First-principles data

rev-vdW-DF2 predicts that Pb6SSe2Te3 in P3m1 has a hole mass (harmonic mean over directions) of 0.603 m_e.

PBEsol gives zinc-blende CdS in F-43m (+0.75% biaxial strain in the (111) plane) (remark: doubtful) a mean electronic relative permittivity of 6.505 and a long-wavelength refractive index (mean over directions) of 2.550. In the lab, unstrained CdS (hawleyite, F-43m) shows a refractive index of 2.5 (at 589 nm). In the lab, unstrained CdS (zincblende, F-43m) shows an electronic permittivity of 5.27.

SevenNet-l3i5 (machine-learned potential) gives ε-hafnium dihydride in I4/mmm an elastic constant C11 of 237.6 GPa, an elastic constant C12 of 139.2 GPa, an elastic constant C13 of 117.1 GPa, an elastic constant C33 of 151.8 GPa and an elastic constant C44 of 41.45 GPa.

WC gives metallic rhodium a bulk modulus of 289 GPa. Experimentally, it has a bulk modulus of 276 GPa (fcc).

PBEsol gives lithium scandium tetrafluoride in R-3m (shear strain of +4.5% between the [0001] and [1-100] directions) an energy relative to the unstrained cell of 2.542 meV/atom and a shear stress of 1.745 GPa.

LDA predicts that CHfNZr in Cm has a lattice constant a of 10.68 Å, a lattice constant b of 3.221 Å, a lattice constant c of 9.111 Å, a density of 10.39 g/cm³, a mean distance to the nearest neighbour of 2.261 Å and a β of the conventional cell of 115.2 °.

PBE predicts that Sc2InAlN4 in Cm has a volume of 11.2 Å³ per atom.

PBEsol0 predicts that PZT 50/50 in P4/mmm (lattice parameters set to Ba2ZrTiO6 values) has a calculated smallest direct gap of 3.569 eV.

PBEsol gives Al10MoTi5 in P4mm a volume of 15.5 Å³ per atom.

PET-MAD-S 1.6 (machine-learned potential) gives Al2NP in P-4m2 (remark: without LO-TO splitting) a highest zone-center phonon frequency of 629 cm⁻¹.

SevenNet-0 (machine-learned potential) predicts that AlGa2InO6 in R3 (uniaxial strain ε = +0.5% along [0001]) has an energy relative to the unstrained cell of 0.183 meV/atom and a uniaxial stress, positive in tension of 1.124 GPa.

r2SCAN+rVV10 predicts that a sheet of MoSSe (+1.5% in-plane uniaxial strain perpendicular to the shortest lattice vector, other dimensions fixed) (remark: doubtful) has an electron affinity of 4.52 eV.

PBE gives CdSnSi2O7 in C2 a shortest distance from Sn to its first shell of neighbours of 2.063 Å and a longest distance from Sn to its first shell of neighbours of 2.103 Å.

AM05 predicts that CoCu in Pm-3m has a net magnetic moment of 0.73 μB per atom.

PBEsol gives S4SeZn5 in I-4m2 a calculated smallest direct gap of 1.812 eV.

r2SCAN gives Al2BiO6Sc in P4/mmm a density of 6.697 g/cm³, a mean distance to the nearest neighbour of 1.991 Å, a lattice constant a of 5.221 Å, a lattice constant c of 3.674 Å and a mean distance from the Sc site to its 12 nearest neighbours of 2.580 Å.

PBE+D3 gives AlInN2 in Cm (uniaxial strain ε = +2.4% along [010]) a calculated band gap of 1.24 eV. Experiment gives Al0.5In0.5N (alloy, wurtzite, P63mc) an optical gap of 2.56 eV (film, sputtered on sapphire, degenerate n-type 10^20-10^21 cm-3, Burstein-Moss shifted).

rev-vdW-DF2 predicts that hexagonal boron nitride ((0001) in-plane biaxial strain of -0.5%) has a volume of 8.8 Å³ per atom. Measurements on unstrained BN (P63/mmc) find a volume of 9.04 Å³/atom (diffraction).

PET-MAD-S 1.6 (machine-learned potential) gives CuAlGaSe4 in I-4 a formation energy of -0.65 eV per atom.

PBE gives N5Ti3Zr2 in I4/mmm ((001) in-plane biaxial strain of -1.5%) a volume of 10.6 Å³ per atom.

rigid-ion Morse (force field) predicts that magnesium metasilicate in C2/m ((001) in-plane biaxial strain of +4.5%) has an energy relative to the unstrained cell of 34.19 meV/atom and a mean in-plane stress, positive in tension of 10.82 GPa.

PBEsol gives CdMg6O8Zn in P4/mmm (uniaxial strain ε = +2% along [001]) a lattice constant a of 4.302 Å, a lattice constant c of 8.752 Å, a density of 4.630 g/cm³, a mean distance to the nearest neighbour of 2.123 Å, a shortest distance from O to its first shell of neighbours of 2.054 Å and a longest distance from O to its first shell of neighbours of 2.323 Å.

PBEsol gives CdO4Zn3 in P3m1 ((0001) in-plane biaxial strain of +1.5%) a lattice constant a of 3.343 Å, a lattice constant c of 10.72 Å, a density of 5.960 g/cm³, a mean distance to the nearest neighbour of 1.992 Å, a shortest distance from Cd to its first shell of neighbours of 2.145 Å and a longest distance from Cd to its first shell of neighbours of 2.212 Å.

SevenNet-l3i5 (machine-learned potential) gives WMoRuB2 in Cmmm a volume of 11.3 Å³ per atom.